DFT results

Crystal & Symmetry & Case & Method & Remark & Volume [Å³ per atom] & experimental value \\
\hline
HgPb4S5 & R-3m & - & vdW-DF-cx & - & 25.2 & - \\
WRh$_3$ & Pm$\bar{3}$m & - & vdW-DF-cx & - & 14.1 & WRh3 (P63/mmc): volume = 14.00 Å³/atom (diffraction) \\
Mg$_6$S$_4$SeTe & Cm & - & GGA-PBEsol & - & 24.7 & - \\
TaNb$_2$VN$_4$ & Pmm2 & external pressure of 6 GPa & GGA-PBEsol & - & 10.0 & - \\
SrRuSn$_3$ & I4mm & - & GGA-PBEsol & - & 25.2 & - \\
ScPb$_2$TaO$_6$ & P4/mmm & - & GGA-PBEsol & - & 13.3 & - \\
cubic CdS & F$\bar{4}$3m & +2% axial strain in the [110] direction & r2SCAN meta-GGA & - & 25.5 & unstrained CdS (F-43m): volume = 24.81 Å³/atom (diffraction) \\
NbMoN$_2$ & P$\bar{3}$m1 & - & GGA-PBEsol & - & 10.2 & - \\
MgScNO & Pbcm & external pressure of 3 GPa & GGA-PBEsol & - & 12.0 & - \\
Mn$_4$FeRu$_3$Ni$_4$Sn$_4$ & P$\bar{4}$3m & - & HSE06 hybrid DFT & - & 14.5 & - \\
Ta3MoC4 & R-3m & - & BEEF-vdW & - & 11.0 & - \\
Ta$_7$Cu$_6$ & R$\bar{3}$m & - & EAM (force field) & - & 14.9 & - \\
BaAl2S4 & I422 & - & r2SCAN meta-GGA & - & 25.7 & - \\
UNi$_4$In & F$\bar{4}$3m & +1% axial strain in the [110] direction & GGA-PBEsol & - & 13.9 & - \\
Rb2KAg3Sb2 & R-3m & +1% biaxial strain in the (10-10) plane & r2SCAN meta-GGA & - & 33.7 & - \\
RbAlP & C2/m & - & HSE06 hybrid DFT & - & 26.0 & - \\
epsilon-In$_2$S$_3$ & - & +1% axial strain in the [11$\bar{2}$0] direction & HSE06 hybrid DFT & - & 22.2 & unstrained In2S3 (R-3c): volume = 21.83 Å³/atom (diffraction) \\
ZrMo$_2$O$_8$ & P$\bar{3}$m1 & external pressure of 1.5 GPa & SCAN+rVV10 & - & 13.3 & ZrMo2O8 (C2/c) at ambient pressure: volume = 13.00 Å³/atom (diffraction) \\
Mg$_2$SnS$_4$ & P$\bar{3}$m1 & - & DFT-LDA & - & 20.8 & - \\
MnFe & Pm$\bar{3}$m & - & GGA-PBEsol & - & 10.7 & - \\
C54 TiGe$_2$ & - & - & r2SCAN+rVV10 & - & 15.7 & volume = 15.97 Å³/atom (diffraction) \\
Ga$_2$Mg$_5$Bi & I4/mmm & (001) in-plane biaxial strain of +0.8% & PET-OMAD-S (machine-learned potential) & - & 21.7 & - \\
Pb$_3$Hg$_2$S$_3$Te$_2$ & I$\bar{4}$m2 & - & GGA-PBEsol & - & 34.7 & - \\
InAl$_3$SbAs$_3$ & Pmm2 & - & MACE-MPA-0 (machine-learned potential) & - & 26.3 & - \\
V2GaB & P63/mmc & - & GGA-PBEsol & - & 12.2 & - \\
SiGe$_8$C$_7$ & P3m1 & - & r2SCAN+rVV10 & - & 13.7 & - \\
Rb$_3$NiH$_6$ & Fm$\bar{3}$m & - & mBEEF & - & 17.0 & - \\
ScCr$_2$B$_6$ & P6/mmm & - & r2SCAN meta-GGA & - & 8.5 & - \\
beta-acetonitrile (C$_2$H$_3$N) & - & - & CHGNet 0.3.0+D3(BJ) (machine-learned potential) & - & 9.9 & volume = 10.74 Å³/atom (206 K, diffraction) \\
KCd$_2$Hg$_2$P$_3$ & R$\bar{3}$m & - & PET-MAD-S 1.6 (machine-learned potential) & - & 25.0 & - \\
C$_3$H$_9$ClSi & P2$_1$/m & - & HSE06+D3 & doubtful: two programs disagree under rVV10 & 11.2 & volume = 11.72 Å³/atom (157 K, diffraction) \\
Ni$_8$Li$_3$ZnGe$_4$ & I4/mmm & - & GGA-PBEsol & - & 11.6 & - \\